Simulation summary

r²SCAN predicts that RhAlCu2 (#25) has a ρ of 8.311 g/cm3, a mean distance to the closest neighbouring atom of 2.521 Å, an a-axis length of 2.729 Å, a unit-cell edge length b of 8.215 Å, a unit-cell edge length c of 4.580 Å and an average nearest-neighbor distance at the 12-coordinate Al site of 2.635 Å.
M06-SX predicts that CaAu4In2 (#139) has a calculated E_gap of 0.00 eV.
GGA-PBEsol predicts that In2Cu3 (R-3m) has a near-Fermi-level density of states (DOS, window half-width ≈ 0.2 eV) of 0.360 states/eV per atom.
r2SCAN+D3(BJ) predicts that cinnabar-type HgSe (P3221) (at 2 GPa) (remark: without LO-TO splitting) has a highest Γ-point phonon frequency of 218 cm⁻¹. In experiments on HgSe (F-43m) at ambient pressure, the highest zone-centre phonon is 132 cm⁻¹ (far-infrared reflectivity).
PET-MAD-S 1.6 (machine-learned potential) gives In7Bi3As2Sb2 (#160) a formation energy from the elements of -0.18 eV per atom.
SevenNet-0 (machine-learned potential) gives Na4BaAs2 (R-3m) (+1% biaxial strain in the (10-10) plane) an average volume per atom of 28.3 Å3/atom.
revTPSS gives Zn2In3AlO8 (#166) an electron effective mass of 0.21 m0.
DFT-LDA gives Mn2SeTe (P3m1) (remark: not the ground state; without LO-TO splitting) a highest Γ-point phonon frequency of 229 cm⁻¹.
HSE12s gives AgZn5 (#189) (remark: without LO-TO splitting) a highest Γ-point phonon frequency of 206 cm⁻¹.
MS2 predicts that TiTcPdAl (F-43m) has a near-Fermi-level density of states (DOS, window half-width ≈ 0.2 eV) of 0.086 states/eV per atom.
HSE gives SrPd3B (Imma) an elastic Debye temperature θ_D of 268.4 K.
PET-MAD-S 1.6 (machine-learned potential) gives HgZn3S2Te2 (#160) a lowest zone-center optical phonon frequency (negative if imaginary) of 23.72 cm⁻¹.